Computed values

Sn2ZrGeS4Se4 (C2)
functional: PET-OMAD-S (machine-learned potential)
remark: without LO-TO splitting
top zone-centre optical mode: 377 1/cm

GeBiSb3Se7 (#156)
functional: HSE03
remark: doubtful: the step to a band edge, which was taken from another method's bands, may not hold here
computed direct gap Eg,dir: 0.402 eV

TiZr2HfN4 (#25), ε_biax = -1.5% in the (001) plane
functional: GGA-PBEsol
DOS within ~0.2 eV of EF: 0.343 states/eV per atom
strain energy Es: 9.124 meV/atom
mean biaxial stress (tension positive): -8.651 GPa

PtVTe4 (#10), uniaxially strained by -0.75% along [001]
functional: PBE+D3(BJ)
a-axis length: 5.662 angstrom
b lattice parameter: 3.848 angstrom
cell length c: 6.797 angstrom
density: 8.483 g/cm3
mean NN distance: 2.693 angstrom
shortest Te–neighbor distance in the first coordination shell: 2.680 angstrom

InGaAlP3 (P3m1), +2% biaxial strain in the (0001) plane
functional: GGA-PBEsol
(0001) out-of-plane strain: -1.043 %

SnSrF4 (#4)
functional: GGA-PBE
density: 4.712 g/cm3
a-axis length: 4.013 angstrom
b lattice parameter: 6.377 angstrom
cell length c: 7.777 angstrom
angle between the a and c axes of the conventional cell: 91.17 °
average Sr-site bond length (6 nearest neighbors): 2.543 angstrom

In6TeSSe4 (#8), ε_biax = -2.4% in the (001) plane
functional: PBE+D3(BJ)
computed E_gap: 0.96 eV

NaLiBa2Bi2 (P-62m)
functional: GGA-PBE
a-axis length: 8.552 angstrom
cell length c: 10.25 angstrom
density: 5.543 g/cm3
mean NN distance: 3.354 angstrom

Mg2ScTaO6 (Pmm2)
functional: LDA
remark: doubtful: it relaxed to a cell whose proportions differ from the given one's by over 8%
hole effective mass (harmonic mean over directions): 1.299 m0

ordered In0.8Ga0.2P (#44), uniaxially strained by -1.5% along [001]
functional: GGA-PBE
hole effective mass (harmonic mean over directions): 0.110 m0
strain energy Es: 0.812 meV/atom
stress along the uniaxial loading direction (positive for tension): -0.897 GPa

β-SbO2 (C2/c), -3% uniaxial strain along [100]
functional: GGA-PBEsol
average volume per atom: 12.6 Å3/atom
experiment: unstrained SbO2 (C2/c): volume = 12.66 Å³/atom (diffraction)

GePb5C5Sn (#8), ε_biax = +3% in the (001) plane
functional: GGA-PBEsol
strain energy Es: 18.91 meV/atom
mean biaxial stress (tension positive): 4.919 GPa

CdLa2S4 (#227)
functional: MACE-MPA-0 (machine-learned potential)
Voigt–Reuss–Hill shear modulus: 15.88 GPa
Hill Young's modulus EH: 43.27 GPa
C11: 68.82 GPa
C12: 44.09 GPa
C44: 18.78 GPa
Poisson's ratio (Hill): 0.362

Al2FeBi3O9 (#123)
functional: GGA-PBE
remark: doubtful
maximum site-projected spin moment: 2.164 Bohr magnetons

Ruddlesden-Popper TiSr2O4 (#139)
functional: WC
hole effective mass (harmonic mean over directions): 1.404 m0

NiPdSi2 (#26), ε_biax = +2% in the (100) plane
functional: GGA-PBEsol
longest Ni–X distance (X = first-shell neighbor): 2.424 angstrom
(100) out-of-plane strain: -3.481 %

Be2BiCl (P3m1)
functional: LDA
remark: doubtful
lowest zone-centre optic mode frequency (negative when imaginary): -186.7 1/cm

CsCl-type RhFe
functional: PBEsol+SOC
DOS within ~0.2 eV of EF: 1.023 states/eV per atom
mean Fermi speed: 2.891 10⁵ m/s
maximum site-projected spin moment: 3.210 Bohr magnetons
experiment: ordered moment = 3.1 μB (ordered, for Fe, ferromagnetic phase, approximate)

Ta3VO10 (Amm2), -1.6% biaxial strain in the (001) plane
functional: r²SCAN
a-axis length: 6.886 angstrom
b lattice parameter: 6.914 angstrom
cell length c: 9.350 angstrom
density: 5.624 g/cm3
mean NN distance: 1.811 angstrom
shortest Ta–neighbor distance in the first coordination shell: 1.843 angstrom

Bi2Te3 (#166), ε_biax = +2.4% in the (0001) plane
functional: MACE-MPA-0+D3(BJ) (machine-learned potential)
lowest zone-centre optic mode frequency (negative when imaginary): 42.79 1/cm

TiSi2C3 (#156), at 20 GPa
functional: LDA
DOS within ~0.2 eV of EF: 0.306 states/eV per atom

InVLu (#42)
functional: GGA-PBEsol
density: 9.155 g/cm3
mean NN distance: 2.891 angstrom
a-axis length: 4.814 angstrom
b lattice parameter: 4.831 angstrom
average In-site bond length (14 nearest neighbors): 3.199 angstrom

ordered PbSe0.5Te0.5 (#123)
functional: GGA-PBE
remark: doubtful: the gap is so narrow that the bands may be inverted
hole effective mass (harmonic mean over directions): 0.114 m0

ordered Ta1.5Nb0.5O5 (#38)
functional: GGA-PBEsol
remark: without LO-TO splitting
top zone-centre optical mode: 1004 1/cm

WHfCSi (#160), ε_biax = -2% in the (0001) plane
functional: GGA-PBEsol
a-axis length: 3.130 angstrom
cell length c: 19.50 angstrom
density: 12.12 g/cm3
mean NN distance: 2.270 angstrom
shortest W–neighbor distance in the first coordination shell: 2.118 angstrom
longest W–X distance (X = first-shell neighbor): 2.118 angstrom

WNb4Ta3C4 (#156)
functional: GGA-PBEsol
DOS within ~0.4 eV of EF: 0.394 states/eV per atom

SnCsClI2 (#47), ε_biax = +1% in the (001) plane, all other strains zero
functional: GGA-PBEsol
strain energy Es: 0.936 meV/atom
mean biaxial stress (tension positive): 0.456 GPa

Co2SO4F2 (#15)
functional: PBE+U
average volume per atom: 11.0 Å3/atom

Na2K2H4SeS3 (#8)
functional: LAK
average electron effective mass: 0.38 m0

CdVO3 (Cmmm)
functional: LDA
maximum site-projected spin moment: 1.071 Bohr magnetons
total-energy difference E − E_Cmcm: 307.6 meV/atom

Zn4GeSiO8 (#82), uniaxially strained by +2% along [110]
functional: r²SCAN
average electron effective mass: 0.32 m0

rocksalt CrN
functional: GGA-PBEsol
remark: not the ground state
elastic Debye temperature θD: 618.4 K